Crystal; Space group; Functional; Result; expt.
Y3Zr2In3; P6_3/mcm; r2SCAN meta-GGA; net magnetic moment 0.4 μB/atom; -
BaMg2Sb2; P-3m1; r2SCAN meta-GGA; volume 33 Å³/atom; volume 31.92 Å³/atom (diffraction)
Rb2MnBr4; I4/mmm; r2SCAN+U+rVV10; "largest atomic moment 4.51 μB; magnetisation 0.00 T; lead of parallel spins over the best other order -29 meV per magnetic atom"; -
Th2Ir6B3; Pmm2; DFT (PBEsol); calculated band gap 0.0 eV; -
KB6; Pm-3m; DFT (PBEsol); "logarithmic mean energy of the phonons that couple 68.0 meV; product of λ and the phonons' mean square energy 1787 meV²"; -
AgS; P6_3/mmc; r2SCAN meta-GGA; volume 22 Å³/atom; -
NbS2Br2; C2/m; r2SCAN+rVV10; formation energy -1.0 eV/atom; -
LaSn2Bi; P4/mmm; r2SCAN meta-GGA; net magnetic moment 0.0 μB/atom; -
RbK(N3)2; P4/nbm; r2SCAN meta-GGA; "density 2.48 g/cm³; energy above competing phases 1 meV/atom; cohesive energy 3.98 eV/atom"; -
galena (lead sulfide); -; an optimally tuned hybrid (PBE-based); "tuned share of exact exchange at short range 18.1 %; spread of the Wannier function that it's tuned on 4.16 Å²"; -
LiTlAl2Te4; I422; r2SCAN+rVV10; formation energy -0.6 eV/atom; -
K2NbSbO6; I4/mmm; HSE06 hybrid DFT; static dielectric constant 40; -